DFT results

Crystal	Space group	System	experimental value	Method	Remark	Result
Co<sub>6</sub>GeSi	Pmmn	double counting: fixed, kelvin: 600	-	r2SCAN+DMFT at 600 K with a fixed double counting, paramagnetic	-	DMFT spectral gap in the paramagnetic state 0.0 eV
Sc<sub>2</sub>Hf<sub>5</sub>Ti<sub>2</sub>N<sub>10</sub>	C2/m	-	-	r²SCAN	-	ρ 9.20 g/cm3; decomposition energy (negative if stable) 51 meV/atom; cohesive energy 7.08 eV per atom; DOS at the Fermi level 0.22 per eV per atom
NiP	Cmc21	(510) surface, no spin	-	r²SCAN	-	surface energy σ 1.22 J m-2
TaMo7Ge16	I4/mmm	-	-	r²SCAN	-	mean atomic volume 15.2 Å³ per atom
Ag3TaS4	P-43m	Hf on Ta's site	-	the study of a defect (r2SCAN, against HSE06's band edges)	-	defect formation energy for a midgap Fermi level, minimized over the allowed atomic chemical potentials 0.52 eV
Cu<sub>16</sub>Al<sub>16</sub>Si<sub>4</sub>O<sub>41</sub>	Cm	-	-	r2SCAN+U+rVV10	-	ρ 4.60 g/cm3; decomposition energy (negative if stable) 48 meV/atom; DOS at the Fermi level 0.10 per eV per atom
Hf2ZrSi2	P4/mbm	(211) surface	-	r²SCAN	-	surface energy σ 2.04 J m-2
Sc<sub>4</sub>Ti<sub>3</sub>O<sub>12</sub>	P-1	-	-	HSE06	-	computed direct gap E<sub>g</sub>^dir 4.61 eV; ρ 4.22 g/cm3; decomposition energy (negative if stable) 31 meV/atom
NaAg<sub>2</sub>AlF<sub>6</sub>	P2<sub>1</sub>/c	-	-	r2SCAN+rVV10	-	G-modulus 19 GPa; tensile modulus 54 GPa
LuCuI₄	Pc	(001) surface	-	r²SCAN	-	surface energy σ 0.11 J m-2
Cs<sub>2</sub>Sc<sub>8</sub>Ge<sub>4</sub>N<sub>3</sub>	I4/mmm	no spin	-	r²SCAN	-	ρ 4.34 g/cm3; cohesive energy 4.84 eV per atom; DOS at the Fermi level 0.414 per eV per atom
Na8WO6	R-3	-	-	r²SCAN	-	ρ 3.20 g/cm3; cohesive energy 3.94 eV per atom; DOS at the Fermi level 0.07 per eV per atom
MnP-type PtGe	Pnma	(011) surface	-	r²SCAN	on (011), next to Pt	activation barrier E<sub>a</sub> for dissociative adsorption of H<sub>2</sub>(g) calculated with the r2SCAN functional 0.64 eV; H<sub>2</sub> dissociation TS energy (r2SCAN) 0.64 eV; final-state energy for H<sub>2</sub> dissociation onto adjacent sites (r2SCAN) 0.49 eV
CaScAlSiO<sub>6</sub>	P2<sub>1</sub>/c	-	-	an estimate of Ce³⁺'s light (r2SCAN+U ΔSCF and a learned potential's force constants, scaled to measurement)	-	estimated E<sub>em</sub> (Ce³⁺, 5d→4f) 3.40 eV
GaSbTe	Pnma	(1 0 1) surface	-	r²SCAN	-	surface energy σ 0.12 J m-2
Ca<sub>2</sub>V<sub>3</sub>O<sub>8</sub>	C2/m	(1 1 0) surface	-	r²SCAN	-	surface energy σ 0.72 J m-2
IrInSi<sub>3</sub>P<sub>4</sub>	P1	-	-	r²SCAN	-	G-modulus 80 GPa; tensile modulus 195 GPa
PtTiS<sub>4</sub>	P-3m1	carriers: electrons	-	HSE06 with spin-orbit coupling where it matters, at 300 K	-	n-type DOS effective mass m<sub>d</sub>* at the HSE06 level 3.36 m_0
Mn<sub>2</sub>Pd	Immm	-	-	r²SCAN	-	maximum atomic magnetic moment μ<sub>max</sub> 3.96 μ_B; μ<sub>0M</sub> 0.00 T; Fermi-level spin polarization magnitude 0.00 %; E(lowest non-FM order) − E(FM) -283.9 meV per magnetic atom
HfMn<sub>2</sub>Al<sub>5</sub>	I4/mmm	-	-	r²SCAN	-	enthalpy of formation -0.39 eV per atom
EuGe<sub>16</sub>Te<sub>31</sub>	P1	-	-	r2SCAN+rVV10	the magnetic order is undecided	maximum atomic magnetic moment μ<sub>max</sub> 6.83 μ_B; μ<sub>0M</sub> 0.05 T; E(lowest non-FM order) − E(FM) 0.0 meV per magnetic atom
NdTaO<sub>4</sub>	I222	-	NdTaO4 (C2/c): volume 13.12 Å³/atom (diffraction)	r²SCAN	-	mean atomic volume 14.2 Å³ per atom
Ag<sub>32</sub>Pt(SO<sub>4</sub>)<sub>8</sub>Te<sub>7</sub>	R3	-	-	r2SCANh	-	bandgap calculated with spin–orbit coupling (SOC) 1.71 eV; ρ 6.64 g/cm3; decomposition energy (negative if stable) 36 meV/atom
Ta<sub>2</sub>Ga<sub>2</sub>C	P-3m1	-	-	r²SCAN	-	mean atomic volume 14.8 Å³ per atom